Calculated properties

Au$_{2}$Ba [P6/mmm, no. 191], (10$\bar{1}$0)-plane biaxial strain: -1% | MACE-MPA-0 (machine-learned potential) | mean atomic volume 29.3 Å³/atom; vs experiment: unstrained Au2Ba (P6/mmm): volume = 27.44 Å³/atom (diffraction)
aluminum antimonide [F$\bar{4}$3m, no. 216], at p = 4 GPa | PBEsol+D3 | mean atomic volume 27.4 Å³/atom; vs experiment: AlSb (F-43m) at ambient pressure: volume = 28.86 Å³/atom (diffraction)
Zn2STe [P-4m2] | LAK | mean atomic volume 25.0 Å³/atom
TiSiC2 [P-4m2] | DFT-LDA | mean atomic volume 11.3 Å³/atom
Li [Fm-3m], +3.6% biaxial strain in the (110) plane | DFT-LDA | mean atomic volume 19.6 Å³/atom; vs experiment: unstrained Li (Fm-3m): volume = 21.35 Å³/atom (diffraction)
Ru$_{3}$WTi$_{2}$ [P4/mmm, no. 123] | PET-OMat-S (machine-learned potential) | mean atomic volume 14.7 Å³/atom
Nb$_{3}$Sb [Pm$\bar{3}$n, no. 223], at p = 9 GPa | GGA-PBEsol | mean atomic volume 17.2 Å³/atom; vs experiment: Nb3Sb (Pm-3n) at ambient pressure: volume = 18.24 Å³/atom (diffraction)
hexagonal sodium antimonide, (0001)-plane biaxial strain: +2% | PET-OMat-S (machine-learned potential) | mean atomic volume 31.0 Å³/atom; vs experiment: unstrained Na3Sb (P63/mmc): volume = 29.48 Å³/atom (diffraction)